Computed values

We ran DFT (PBE) on PbZnS2 (space group P63mc) and found that its harmonic average of the effective mass of holes over crystal directions is 0.672 m_e.
When MgFe4Ag3O8 (space group C2/m) is calculated with PBE+U, the net spin moment is 0.56 μB/atom.
We ran r2SCAN meta-GGA on matlockite-type LaOCl and found that its lowest q = 0 optical phonon frequency ν_opt (minus sign if imaginary) is 115.0 cm-1, its direction-averaged optical dielectric constant is 4.038, its polarization-averaged long-wavelength refractive index is 2.010 and its linear birefringence (e-ray index minus o-ray index) is -0.059.
When Ga2AlSb3 (space group Imm2) (at 4.5 GPa) is calculated with DFT (PBE), the unit cell dimension a is 4.297 Å, the lattice constant b is 12.85 Å, the lattice constant c is 6.035 Å, the mass per unit volume is 5.299 g/cc, the average distance from each atom to its closest neighbor is 2.619 Å and the minimum first-shell distance around Ga is 2.617 Å.
When 8H-SiC (space group P63mc, hexagonal) (-1.5% uniaxial strain along [0001]) is calculated with r2SCAN meta-GGA, the strain averaged over the two transverse directions is 0.133 %.
We ran DFT (PBEsol) on Ni8PtRu3 (space group C2/m, monoclinic) (on the lattice of Fe3PtNi8) and found that its average distance from each atom to its closest neighbor is 2.468 Å and its Ru-site bond length averaged over the 12 nearest neighbours is 2.505 Å.
We ran DFT (PBE) on SnSrTi2O6 (space group P4mm) and found that its calculated VBM–CBM gap is 1.30 eV.
We ran DFT (PBE) on Ni2PdPtGe4 (space group Pm, monoclinic) (-1% biaxial strain in the (001) plane) and found that its volume is 15.3 Å³/atom.
When PdK2C2 (space group P-3m1, trigonal) (-1.5% biaxial strain in the (10-10) plane) is calculated with DFT (PBEsol), the lowest q = 0 optical phonon frequency ν_opt (minus sign if imaginary) is 52.12 cm-1.
When SnHfIn2Cu2O8 (space group Imm2, orthorhombic) is calculated with WC (remark: doubtful: it includes the strain energy of another functional's geometry), the ΔH_f is -1.55 eV per atom.
We ran DFT (PBE) on In2Ni3Au (space group P-6m2, hexagonal) and found that its ΔH_f is -0.11 eV per atom.
We ran DFT (PBEsol) on TiGe2TaO6 (space group Fm-3m, cubic) (at 8 GPa) and found that its DOS within ~0.2 eV of E_F is 0.412 states/eV per atom.
We ran PBE+D3(BJ) on ZrPt3Se8 (space group P2/m) and found that its volume is 21.4 Å³/atom.
We ran DFT (PBE) on Al2InSc3N6 (space group Cm, monoclinic) and found that its calculated direct gap E_g,dir is 2.255 eV.
When ordered SrHf0.5Ti0.5O3 (space group Amm2, orthorhombic) is calculated with DFT (PBEsol), the ΔH_f is -3.39 eV per atom.
When NbLuO4 (space group P-4m2, tetragonal) (at 8 GPa) is calculated with mBJ (remark: doubtful), the harmonic average of the effective mass of holes over crystal directions is 2.070 m_e.
We ran PBE0 on ScNbO4 (space group P-4m2) (at 6 GPa) and found that its calculated direct gap E_g,dir is 4.309 eV. When ScNbO4 (monoclinic wolframite-type, P2/c) at ambient pressure is measured, the band gap is 4.8 eV (powder, UV-vis diffuse reflectance).
When ordered Sn0.2Si0.8C (space group I-4m2, tetragonal) (+5.4% shear strain between [100] and [001]) is calculated with MACE-MPA-0 (machine-learned potential), the elastic strain energy is 16.75 meV atom⁻¹ and the shear stress component is 8.611 GPa.
We ran DFT (PBEsol) on GeSi5 (space group C2/m, monoclinic) (-1.5% uniaxial strain along [001], other dimensions held) and found that its elastic strain energy is 3.028 meV atom⁻¹ and its σ (uniaxial, tension positive) is -3.160 GPa.
We ran DFT (PBEsol) on ordered Cd0.5Zn0.5Te (space group P3m1, trigonal) (at 1.5 GPa) and found that its volumetric change is -3.064 %.
We ran DFT (PBEsol) on PtMnTe2 (space group Imm2, orthorhombic) (+3.6% biaxial strain in the (001) plane, other dimensions held) and found that its average distance from each atom to its closest neighbor is 2.789 Å, its minimum first-shell distance around Mn is 2.750 Å and its maximum distance from Mn to its first-shell neighbors is 2.936 Å.
We ran SCAN on ordered Ta0.5Nb1.5CN (space group I4/mmm, tetragonal) (-1.5% biaxial strain in the (001) plane, other dimensions held) and found that its calculated VBM–CBM gap is 0.00 eV.
When NiPd2PtSi4 (space group Pm, monoclinic) (+1.5% biaxial strain in the (001) plane) is calculated with DFT (PBE), the DOS within ~0.2 eV of E_F is 0.256 states/eV per atom.
We ran DFT (PBE) on Ga2Al2Sb3As (space group R3m) (+0.5% biaxial strain in the (11-20) plane) and found that its unit cell dimension a is 4.348 Å, its lattice constant c is 42.22 Å, its mass per unit volume is 4.584 g/cc, its average distance from each atom to its closest neighbor is 2.619 Å, its minimum first-shell distance around Ga is 2.507 Å and its maximum distance from Ga to its first-shell neighbors is 2.690 Å.